{"formula": "boron monophosphide", "sg": "P6_3/mmc, hexagonal", "xc": "rev-vdW-DF2", "formation energy [eV/atom]": -0.02, "lab value": "BP (F-43m): formation enthalpy = -115 kJ/mol, or -0.598 eV per atom (give or take 0.024, from β-rhombohedral boron and white phosphorus, at 298 K, by fluorine combustion calorimetry)"}
{"formula": "ordered Ga0.75Al0.25P", "sg": "Amm2, orthorhombic", "case": "(001)-plane biaxial strain: +1.5%", "xc": "GGA-PBEsol", "lattice constant a [Å]": 3.909, "lattice constant b [Å]": 7.817, "lattice constant c [Å]": 10.73, "density [g/cm³]": 3.646, "mean distance to the nearest neighbour [Å]": 2.369, "shortest distance from Al to its first shell of neighbours [Å]": 2.370}